## monoclinic NiPtAg2O4 in P2/m, monoclinic, +1.5% axial strain in the [010] direction
PET-OMat-S (machine-learned potential) results
energy relative to the unstrained cell: 1.524 meV/atom
uniaxial stress, positive in tension: 2.341 GPa

## cubic ordered Mg0.25Zn1.75Ge in P-43m, cubic
WC results
volume: 18 Å³ per atom

## cubic NiCu3 in Pm-3m, cubic, at the lattice parameters of PtCu3
SCAN+rVV10 results
density of states within about 0.2 eV of the Fermi level: 0.649 states/eV per atom
mean Fermi velocity: 4.054 10⁵ m/s
largest spin moment on one atom: 0.000 μB

## monoclinic HfPt in P21/m, monoclinic
HSE12s results
volume: 19 Å³ per atom
expt.: HfPt (Pm-3m): volume 16.85 Å³/atom (diffraction)

## tetragonal YCuOTe in P4/nmm, tetragonal
DFT-PBEsol results
remark: without LO-TO splitting
highest zone-center phonon frequency: 489 cm⁻¹

## K2Al2P2S in C2/m
DFT-PBEsol results
remark: doubtful
mean electron effective mass: 0.36 electron masses

## monoclinic InSbTe2Se in P21/m, monoclinic
SCAN+rVV10 results
formation energy: -0.1 eV per atom

## monoclinic ScVO4 (scandium vanadate) in P2/c, monoclinic, -1.6% axial strain in the [010] direction
r2SCANh results
calculated smallest direct gap: 3.248 eV
expt.: unstrained ScVO4 (I41/amd): optical gap 3.49 eV (77 K, lowest band of the luminescence excitation spectrum)

## ZrPt2S5Se in P3m1
rVV10 results
formation energy: -0.8 eV per atom

## SrBeSbH in P3m1, -3% uniaxial strain along [0001]
DFT-HSE06 results
remark: without LO-TO splitting
highest zone-center phonon frequency: 1540 cm⁻¹

## rhombohedral TaNb2Au6 in R-3m, rhombohedral
DFT-HSE06 results
density of states within about 0.4 eV of the Fermi level: 0.239 states/eV per atom
shear modulus (Hill average): 73.91 GPa
Young's modulus (Hill average): 197.4 GPa
highest zone-centre vibration of the computed cell: 183.4 cm⁻¹
energy of mixing from NbAu2 and TaAu2 in the P6/mmm structure: -1.985 meV/atom
Poisson's ratio (Hill average): 0.335

## monoclinic HgSbO2I in P21/m, monoclinic
HSE06+D3 results
lattice constant a: 7.492 Å
lattice constant b: 4.148 Å
lattice constant c: 7.719 Å
density: 6.663 g/cm³
mean distance to the nearest neighbour: 2.146 Å
β of the conventional cell: 89.98 °